First-principles data

NiSr<sub>3</sub>O<sub>5</sub> in C2/m, no. 12; r2SCAN+U; volume per atom: 14.2 Å3/atom
WB<sub>5</sub> in Pmmn, no. 59, nonmagnetic calculation; r2SCAN; volume per atom: 8.2 Å3/atom
V<sub>2</sub>HfO<sub>5</sub> in P2<sub>1</sub>/c, no. 14; r2SCAN+U; volume per atom: 10.7 Å3/atom
CaSi<sub>2</sub>Sb in P2<sub>1</sub>, no. 4; r2SCAN; volume per atom: 26.1 Å3/atom
Ga<sub>3</sub>KTe<sub>8</sub>Cl<sub>12</sub> in R32, no. 155; r2SCAN+rVV10; volume per atom: 32.1 Å3/atom
Zr<sub>2</sub>Cu<sub>2</sub>O<sub>5</sub> in P-1, no. 2, nonmagnetic calculation; r2SCAN; volume per atom: 13.4 Å3/atom
SnAgSc in F-43m, no. 216; r2SCAN; volume per atom: 22.7 Å3/atom [experiment: SnAgSc (P-62m): volume = 20.94 Å³/atom (293 K, diffraction)]
InAg<sub>3</sub>GeO<sub>5</sub> in Pna2<sub>1</sub>, no. 33; r2SCAN; volume per atom: 15.0 Å3/atom
Sc<sub>2</sub>Si<sub>2</sub>N<sub>4</sub>Se in P2<sub>1</sub>/c, no. 14; r2SCAN+rVV10; volume per atom: 13.0 Å3/atom
GaCuMn in Imma, no. 74; r2SCAN; volume per atom: 13.8 Å3/atom
Al<sub>2</sub>Sr<sub>3</sub>As<sub>4</sub> in C2/c, no. 15; r2SCAN; volume per atom: 27.0 Å3/atom
Nb<sub>2</sub>HfO<sub>5</sub> in P-1, no. 2; r2SCAN; volume per atom: 14.0 Å3/atom